Relaxed structures from a DFT study of Ir on Si's site in SiC (F-43m)

They can include metastable forms and reference structures, such as a clean host or a free molecule. Learned potentials proposed many of the starting structures, and made any amorphous part.

A periodic cell (C36IrSi35, charge -1), relaxed in HSE06 with forces of up to 0.14 eV/Å left:
72
Lattice="0 -4.3567 8.7134 8.7134 0 4.3567 -4.3567 8.7134 0" pbc="T T T"
C 1.201 1.187 1.139
C -1.089 3.278 1.09
Si 2.198 0.001 2.172
Si 0.007 2.196 2.173
Si -2.179 4.357 2.183
Si 0.002 6.535 2.182
C -1.083 1.092 3.248
C 1.091 -1.09 3.256
C 3.278 1.095 3.28
C 1.093 3.282 3.274
C -1.092 5.445 3.27
C 3.256 5.444 3.274
C 1.075 7.622 3.272
Si 0 0.004 4.34
Si -2.174 2.173 4.349
Si 4.357 0.004 4.365
Si 2.18 2.186 4.356
Si 6.513 2.206 4.364
Si -0.004 4.35 4.358
Si 4.348 4.372 4.359
Si -2.184 6.534 4.357
Si 2.15 6.516 4.355
C 3.264 -1.09 5.448
C 1.092 1.089 5.435
C -1.085 3.257 5.431
C 1.068 5.424 5.446
C 5.434 1.1 5.45
C 3.266 3.273 5.45
C -3.269 5.442 5.453
C 5.449 5.437 5.452
C 3.166 7.53 5.497
Si -0.001 -2.165 6.536
Si 2.177 0.005 6.533
Si 6.522 0 6.525
Si 0.001 2.171 6.531
Si 4.353 2.184 6.54
Si -2.169 4.349 6.54
Si 2.173 4.356 6.538
Si 0.002 6.531 6.533
Si 4.352 6.521 6.534
C 1.102 -1.088 7.62
C 5.433 -1.089 7.628
C -1.064 1.063 7.622
C 3.264 1.094 7.626
C -3.165 3.168 7.576
C 1.088 3.258 7.626
C 5.446 3.268 7.63
C -1.079 5.443 7.618
C 3.265 5.431 7.64
Ir 0.01 -4.35 8.715
Si 2.206 -2.163 8.702
Si 6.531 -2.177 8.711
Si 0.014 -0.01 8.712
Si 4.364 0.007 8.711
Si -2.155 2.151 8.72
Si 2.18 2.178 8.723
Si -0.001 4.355 8.708
Si 4.354 4.352 8.728
C 5.433 -3.265 9.792
C 3.286 -1.065 9.801
C 7.624 -1.079 9.783
C 1.091 1.085 9.807
C 5.454 1.086 9.787
C -1.077 3.256 9.802
C 3.268 3.263 9.82
Si 4.357 -2.166 10.891
Si 2.185 0.002 10.892
Si 6.537 0.002 10.889
Si 4.358 2.156 10.896
Si 2.161 4.362 10.9
C 7.52 -3.168 11.931
C 5.427 -1.061 11.982

A periodic cell (C36IrSi35, charge -1), relaxed in DD-RSH-CAM with forces of up to 0.14 eV/Å left:
72
Lattice="0 -4.3567 8.7134 8.7134 0 4.3567 -4.3567 8.7134 0" pbc="T T T"
C 1.2 1.186 1.138
C -1.089 3.278 1.09
Si 2.198 0.001 2.172
Si 0.007 2.196 2.173
Si -2.179 4.357 2.183
Si 0.002 6.535 2.182
C -1.083 1.092 3.248
C 1.091 -1.091 3.256
C 3.278 1.095 3.28
C 1.093 3.282 3.274
C -1.092 5.445 3.269
C 3.256 5.444 3.274
C 1.076 7.622 3.273
Si 0 0.004 4.34
Si -2.174 2.173 4.349
Si 4.356 0.004 4.365
Si 2.18 2.187 4.356
Si 6.513 2.206 4.364
Si -0.004 4.351 4.358
Si 4.348 4.372 4.359
Si -2.184 6.534 4.357
Si 2.15 6.516 4.355
C 3.264 -1.09 5.448
C 1.092 1.089 5.435
C -1.085 3.257 5.431
C 1.069 5.425 5.446
C 5.434 1.1 5.45
C 3.266 3.273 5.45
C -3.269 5.442 5.453
C 5.449 5.437 5.451
C 3.167 7.531 5.497
Si -0.001 -2.165 6.536
Si 2.177 0.005 6.533
Si 6.523 0.001 6.525
Si 0.001 2.171 6.531
Si 4.353 2.184 6.54
Si -2.169 4.349 6.54
Si 2.173 4.356 6.538
Si 0.002 6.531 6.533
Si 4.352 6.52 6.534
C 1.102 -1.088 7.62
C 5.433 -1.089 7.628
C -1.065 1.063 7.623
C 3.264 1.094 7.626
C -3.166 3.168 7.576
C 1.088 3.258 7.626
C 5.446 3.268 7.63
C -1.08 5.443 7.618
C 3.265 5.431 7.64
Ir 0.01 -4.349 8.714
Si 2.206 -2.163 8.702
Si 6.532 -2.177 8.711
Si 0.014 -0.01 8.712
Si 4.364 0.007 8.711
Si -2.155 2.151 8.719
Si 2.18 2.178 8.723
Si -0.001 4.355 8.708
Si 4.354 4.352 8.728
C 5.433 -3.265 9.793
C 3.285 -1.065 9.801
C 7.624 -1.078 9.783
C 1.091 1.085 9.807
C 5.454 1.086 9.788
C -1.077 3.255 9.802
C 3.268 3.263 9.82
Si 4.357 -2.166 10.891
Si 2.185 0.002 10.892
Si 6.537 0.002 10.89
Si 4.358 2.156 10.896
Si 2.162 4.362 10.9
C 7.521 -3.168 11.931
C 5.427 -1.061 11.982
